| Crystal | Symmetry | System | measured | Method | Remark | Result |
|---|---|---|---|---|---|---|
| WGeSi | Cmcm | - | - | PET-OMat-S (machine-learned potential) | - | E_f -0.10 eV per atom |
| ordered Cd₀.₂₅Mg₀.₇₅Se | Cm | - | - | PBEsol | - | conduction-band effective mass 0.16 mₑ |
| TiSi2C3 | P63mc | - | - | r2SCAN | - | unit-cell edge length a 3.146 Å; lattice constant c 15.73 Å; density 3.449 g/cc; average nearest-neighbor distance 1.912 Å; average bond length from Ti to its 4 closest atoms 2.011 Å |
| CuI | - | sheet, two layers, parallel, I over I | - | r2SCAN+D3(BJ) | - | bilayer binding energy 0.182 J m⁻² |
| MoTe2 | - | sheet, two layers, parallel, Te over Te | - | LDA | - | ionisation energy 5.13 eV |
| FeCoB₂ | Pmn2₁ | - | - | MACE-MPA-0 (machine-learned potential) | - | V/N 7.7 Å³ per atom |
| LiCuClBr | Pm | SL with (m, n) = (1, 1) | - | LDA | - | conduction-band effective mass 0.28 mₑ |
| Co₂Ni₂SiGe₃ | Pm | SL with (m, n) = (1, 1) | - | PBE | - | average bond length from Ni to its 10 closest atoms 2.570 Å; average bond length from Co to its 10 closest atoms 2.544 Å |
| InSbSe₂Te | - | sheet, 2L, parallel, top-layer Te over bottom-layer In | - | PBE+D3(BJ) | doubtful | conduction band minimum below the vacuum level 5.60 eV |
| SnBiSbS₄ | - | sheet | - | PBE0@PBE | doubtful | conduction band minimum below the vacuum level 4.75 eV |
| WMoSe₂S₂ | P3m1 | SL with (m, n) = (4, 4) | - | rVV10 | - | E_f -0.72 eV per atom |
| MoWSi4 | P4/mmm | 1 + 1 superlattice | - | PBEsol | - | E_f -0.52 eV per atom |
| Zn₄TeSeS₂ | P-4m2 | SL with (m, n) = (1, 1) | - | PBE | doubtful | harmonic average of the effective mass of holes over crystal directions 0.545 mₑ |
| PbCl₂ | - | sheet, 2L, parallel, top-layer Cl over bottom-layer Pb | - | HSE06@PBE | - | ionisation energy 7.99 eV |
| TaSiC₂ | P6₃mc | - | - | PBE | doubtful: it includes the strain energy of another functional's geometry | E_f 0.07 eV per atom |
| SnPbSTe | Pm | SL with (m, n) = (3, 3) | - | PBE | - | V/N 32.3 Å³ per atom |
| CoNiAg₂Cu₄ | P4/mmm | SL with (m, n) = (1, 1) | - | r2SCAN | not the ground state; doubtful: it includes the strain energy of another functional's geometry | E_f 0.20 eV per atom |
| zinc-blende GaP | F-43m | - | band gap 2.26 eV (approximate) | HSE06@PBE | - | computed electronic band gap 2.28 eV |
| Li₂AgBi | F-43m | - | volume 19.10 Å³/atom (diffraction) | PBEsol | - | V/N 19.1 Å³ per atom |
| CaBrCl | P2/m | SL with (m, n) = (1, 1) | - | r2SCAN | - | conduction-band effective mass 0.72 mₑ |
| WSeTe | - | sheet, bilayer, 180° twist, Te above a hollow site | - | PBEsol | - | computed electronic band gap 0.91 eV |
| HfSiO₄ | I4₁md | - | HfSiO4 (I41/amd): formation enthalpy -2050 kJ/mol (powder, 298 K, drop solution calorimetry) | MACE-MPA-0 (machine-learned potential) | - | E_f -3.09 eV per atom |
| SnSe2 | - | sheet, two layers, parallel, Se over a deeper Se | - | PBE+D3(BJ) | - | unit-cell edge length a 3.834 Å; average nearest-neighbor distance 2.730 Å; distance between the outermost atomic planes 9.205 Å; spacing d between monolayer centers in the bilayer 6.009 Å |
| CoPd | R-3m | 2 + 2 superlattice | - | PBE | - | V/N 13.3 Å³ per atom |
| Nb2Mo2W2IrPt | P1 | 2 + 2 superlattice | - | PET-OMat-S (machine-learned potential) | - | incompressibility 248 GPa |
| InS | - | sheet | - | BLYP | - | conduction band minimum below the vacuum level 4.34 eV |
| Al₂LaSbO₆ | P4/mmm | SL with (m, n) = (1, 1) | - | MACE-MPA-0 (machine-learned potential) | - | V/N 10.9 Å³ per atom |
| Fe2CoRhN | P4/mmm | 2 + 2 superlattice | - | SevenNet-0 (machine-learned potential) | - | E_f -0.04 eV per atom |
| WMoSeSTe₂ | P3m1 | SL with (m, n) = (2, 2) | - | rev-vdW-DF2 | - | density 8.127 g/cc; average nearest-neighbor distance 2.573 Å; unit-cell edge length a 3.382 Å; lattice constant c 26.65 Å; average bond length from Se to its 3 closest atoms 2.548 Å; average bond length from S to its 3 closest atoms 2.444 Å |
| GeSe₂ | - | sheet, two monolayers stacked with a 180° twist, selenium above selenium | - | r2SCAN+D3(BJ) | - | conduction band minimum below the vacuum level 5.80 eV |
| ScSbSeTe₂ | - | sheet, 2L, parallel, top-layer Te over bottom-layer Se | - | vdW-DF2 | doubtful: the smearing may have much effect on the result | conduction band minimum below the vacuum level 5.70 eV |
| CsKNa2Au4 | Pmmm | 3 + 3 superlattice | - | MACE-MPA-0 (machine-learned potential) | - | V/N 29.2 Å³ per atom |